DFT results

[DFT-PBEsol] TaRhCu4 (F-43m, no. 216): V/N = 12.4 Å³/atom
[EAM (force field)] CoFe6 (R-3m, no. 166): V/N = 11.7 Å³/atom
[DFT-PBEsol] Fe5Tl (P4/mmm, no. 123): V/N = 12.8 Å³/atom
[rVV10] C5H5ClIN (P21/m, no. 11): V/N = 13.9 Å³/atom [measured: volume 14.63 Å³/atom (295 K, diffraction)]
[r²SCAN-L] TiAg (R-3m, no. 166): V/N = 17.2 Å³/atom [measured: TiAg (P4/mmm): volume 17.17 Å³/atom (diffraction)]
[r²SCAN+D3(BJ)] MgCdHg2S4 (Pmm2, no. 25): V/N = 24.6 Å³/atom
[DFT-r2SCAN] Ti4GaC3 MAX phase, biaxially strained by +1% in the (0001) plane: V/N = 12.1 Å³/atom
[CHGNet 0.3.0 (machine-learned potential)] Ba3OsSb2O6 (P-3m1, no. 164): V/N = 18.6 Å³/atom
[PET-OMat-S+D3(BJ) (machine-learned potential)] α-Zn3P2 (P42/nmc), +1.2% uniaxial strain along [001]: V/N = 18.0 Å³/atom [measured: unstrained Zn3P2 (P42/nmc): volume 18.59 Å³/atom (diffraction)]
[MACE-MPA-0 (machine-learned potential)] Ta3Nb5N8 (P3m1, no. 156): V/N = 10.9 Å³/atom
[PET-OMAD-S (machine-learned potential)] ScAsTe (P4/nmm, no. 129): V/N = 21.3 Å³/atom
[DFT-r2SCAN] PbSnBi2 (Fm-3m): V/N = 30.1 Å³/atom
[DFT-PBEsol] Fe3Pt2Ni3 (R3m, no. 160): V/N = 12.2 Å³/atom
[PET-OMAD-S (machine-learned potential)] W5Mo4 (I4/mmm, no. 139), ε_[110] = +3%, uniaxial: V/N = 15.7 Å³/atom
[DFT-r2SCAN] Al7Mn2 (C2/m, no. 12): V/N = 14.3 Å³/atom
[rVV10] C3H20Cl2N2O5Pt (P-1), at 0.5 GPa: V/N = 8.8 Å³/atom [measured: C3H20Cl2N2O5Pt (P-1) at ambient pressure: volume 9.32 Å³/atom (150 K, diffraction)]
[rev-vdW-DF2] TiSn3TeS7 (Pm, no. 6): V/N = 23.5 Å³/atom
[DFT-r2SCAN] MgGeS2 (P4/mmm, no. 123): V/N = 18.6 Å³/atom
[DFT-PBEsol] Mn2Fe3Al4 (P-3m1), at 12 GPa: V/N = 11.1 Å³/atom
[DFT-r2SCAN] A15 Nb3Si, ε_[001] = +0.8%, uniaxial: V/N = 16.6 Å³/atom [measured: unstrained Nb3Si (Pm-3m): volume 18.79 Å³/atom (diffraction)]
[LAK] AuRhSe2 (P63/mmc, no. 194): V/N = 23.3 Å³/atom
[MACE-MPA-0 (machine-learned potential)] USbS (P4/nmm): V/N = 23.0 Å³/atom
[MACE-MPA-0 (machine-learned potential)] Ta6C (P-31m, no. 162): V/N = 16.7 Å³/atom
[HSE06+D3(BJ)] Nb2Pt2S7Te (Pm): V/N = 19.4 Å³/atom
[DFT-r2SCAN] Ni3P2 (P-4m2, no. 115), ε_[100] = +3%, uniaxial: V/N = 12.1 Å³/atom
[PET-OMat-S (machine-learned potential)] Ta6Al7 (R-3m, no. 166), ε_[11-20] = -3%, uniaxial: V/N = 16.1 Å³/atom
[EAM (force field)] Co4PtNi (P-6m2): V/N = 11.7 Å³/atom
[r²SCAN+D3(BJ)] C10H8Cl2AgI2N2 (P-1, no. 2): V/N = 13.7 Å³/atom
[DFT (LDA)] Cu4CdHgI8 (Amm2): V/N = 30.3 Å³/atom
[DFT-r2SCAN] Zn2N (P42/mnm, no. 136): V/N = 12.6 Å³/atom
[DFT-PBEsol] Sc4RhCo2Ag (R-3m, no. 166): V/N = 16.2 Å³/atom
[HISS] Ta3Pb (I-42m, no. 121): V/N = 19.7 Å³/atom